Ba1 Mg2 O8 P2(10-11) surface (P-3, trigonal), 12.0 Å thick / GGA-PBEsol / surface energy 0.44 J/m^2
PbTe3 (P4/nmm) / DFT-LDA / DOS near E_F (about ±0.4 eV) 0.515 states/eV per atom
Co1 Hf1 Mo1 Ti1 (F-43m, cubic) / optB86b-vdW / DOS near E_F (about ±0.4 eV) 0.959 states/eV per atom
pyrochlore Sc2Si2O7 (Fd-3m) / SevenNet-0 (machine-learned potential) / Voigt–Reuss–Hill shear modulus 141.0 GPa / E_VRH 354.4 GPa / c11 466.2 GPa / c12 131.5 GPa / c44 125.7 GPa / Hill-averaged Poisson ratio 0.257 [measured: Sc2Si2O7 (beta (type C), C2/m): Young's modulus = 229 GPa (ceramic, 300 K, nanoindentation)]
Co1 Hf1 Si1 (Pnma, orthorhombic), tungsten at the hafnium position, W doping level: 12.5% / HSE / DOS near E_F (about ±0.4 eV) 0.375 states/eV per atom
beta-K2SO4-type barium orthosilicate, vanadium at the silicon position, 1 out of 4 / MN15 / computed E_LUMO − E_HOMO 4.806 eV / M_tot per cell 1 μB / maximum spin magnetic moment on a single atom 0.895 μB
In1 Pt4 Sr1 (F-43m, cubic), aluminum at the indium position, 1 out of 4 / LAK (remark: doubtful: it includes the strain energy of another functional's geometry) / substitution energy E_sub 0.35 eV
SrHOCl (P63mc), (11-20) surface, 4.1 Å film / HISS / computed E_g^dir 6.461 eV
Ba1 Ca2 Mg9 (R-3m, rhombohedral) / OFR2 / DOS near E_F (about ±0.4 eV) 0.621 states/eV per atom
Ga2 Mg1 Pt2 Zn2(11-20) surface (R-3m, rhombohedral), 8.6 Å thick / r2SCAN+D3(BJ)-ATM / DOS near E_F (about ±0.2 eV) 0.341 states/eV per atom
Al1 Ni5 Se2, neutral nickel on the aluminum site in a sheet, 32-atom supercell, referenced to the pure elements / SevenNet-0 (machine-learned potential) / formation energy E_f 2.46 eV
SrCaNi4Sn2 (P-6m2), neutral Sr vacancy, 32-atom cell, from the pure elements / HSE (remark: doubtful: it includes the strain energy of another functional's geometry) / formation energy E_f 3.08 eV